Computed values

crystal; symmetry; case; functional; remark; result; lab value
Pb2SSe; R-3m; -; DFT (LDA); -; computed direct gap Eg,dir 0.162 eV; PbS0.5Se0.5 (alloy, Fm-3m): band gap = 0.33 eV (300 K)
N₂Ru; Pnnm, #58; under 9 GPa; DFT-PBEsol; -; "longest center-to-vertex distance in the Ru coordination polyhedron 2.064 angstrom; change in cell volume -2.562 %"; -
Ag₂CdGeSeTe₃; Cm, #8; -; DFT-HSE06; -; electron effective mass m* 0.08 m0; -
Al₄As₃In₂P₃; P3m1, #156; (0001) plane strained biaxially by +2%; DFT-HSE06; -; (0001) out-of-plane strain -1.013 %; -
O₄Pb₃; Pbam, #55; (100) plane strained biaxially by -0.75%; DFT-r2SCAN; -; V/N 17 Å³/atom; unstrained O4Pb3 (P42/mbc): volume = 18.20 Å³/atom (293 K, diffraction)
RbK2ScCl6; R-3; +0.5% uniaxial strain along [11-20]; DFT-r2SCAN; -; V/N 32 Å³/atom; -
HfK₂Se₄Sn; P2/m, #10; -; HISS+SOC; -; V/N 28 Å³/atom; -
Mg2Zn3O5; Imm2; -; DFT (LDA); -; electron effective mass m* 0.23 m0; -
Ag₂CaSi₂; I4/mmm, #139; -; rSCAN; -; V/N 19 Å³/atom; -
PbS₃Sr₂; P3̄m1, #164; -; r2SCAN+D3(BJ); -; E_form -1.9 eV atom⁻¹; -
AgF₅Fr; C2/m, #12; -; PET-MAD-S 1.6 (machine-learned potential); without LO-TO splitting; maximum zone-center phonon frequency (no LO-TO splitting) 612 cm^-1; -
AlLi₂O₄Rh; P2/m, #10; -; DFT-HSE06; -; "computed direct gap Eg,dir 3.643 eV; hole effective mass (harmonic mean over directions) 2.025 m0; VRH shear modulus G 83.81 GPa; VRH-averaged elastic modulus E 211.6 GPa; isotropic Poisson ratio (VRH) 0.263; polycrystalline longitudinal elastic wave velocity vl 7.234 km s⁻¹"; -
TiTaNbIr; F-43m; -; DFT-r2SCAN; -; "DOS near EF (about ±0.2 eV) 0.762 states/eV per atom; average electron speed at the Fermi level 3.619 10⁵ m/s"; -
O₁₂Sb₃Sn₂Ta; P1, #1; -; MACE-MPA-0 (machine-learned potential); -; "transverse acoustic velocity vT in polycrystalline form 2.936 km s⁻¹; θD from elastic constants 406.2 K"; -
SnTi₂Zn₂; Cmmm, #65; cell parameters taken from Sc₂Zn₂Sn; r2SCAN+rVV10+SOC; -; DOS near EF (about ±0.2 eV) 0.734 states/eV per atom; -
MgLaPdSi2; I-4m2; -; DFT-PBEsol; -; "resistivity–mean free path product in the basal plane 21.21 10⁻¹⁶ Ω m²; ρ × λ parallel to the c axis 24.41 10⁻¹⁶ Ω m²; isotropic Poisson ratio (VRH) 0.238; polycrystalline longitudinal elastic wave velocity vl 5.736 km s⁻¹; transverse acoustic velocity vT in polycrystalline form 3.364 km s⁻¹; θD from elastic constants 417.6 K"; -
Sc2CoPt3Ag2; Fmmm; -; r2SCAN+rVV10; -; V/N 16 Å³/atom; -
Al4P3Sb; R3m; +1.2% uniaxial strain along [0001]; PET-MAD-S 1.6 (machine-learned potential); -; "strain energy Es 1.206 meV atom⁻¹; σ (uniaxial, tension positive) 1.485 GPa"; -
CdHgTe₂; I4̄2d, #122; -; Stillinger-Weber (force field); -; V/N 34 Å³/atom; -
CrRuTaV; P4mm, #99; -; AM05+SOC; -; computed band gap 0.0 eV; -
Ge₂Ni; Pnnm, #58; -; DFT-r2SCAN; -; "volumetric mass density 7.369 g/cm³; average nearest-neighbour interatomic distance 2.388 angstrom; lattice parameter a 5.690 angstrom; unit-cell parameter b 5.790 angstrom; lattice parameter c 2.790 angstrom; mean distance between the germanium site and the 6 closest atoms 2.552 angstrom"; -
IrPt₃; P4/mmm, #123; -; DFT-r2SCAN; doubtful; average electron speed at the Fermi level 3.437 10⁵ m/s; -
BLaRh₂Ru; P4/mmm, #123; -; DFT-HSE06; doubtful: it includes the strain energy of another functional's geometry; E_form -0.7 eV atom⁻¹; -
CaPb₄S₅; Immm, #71; -; DFT-PBEsol; -; E_form -0.9 eV atom⁻¹; -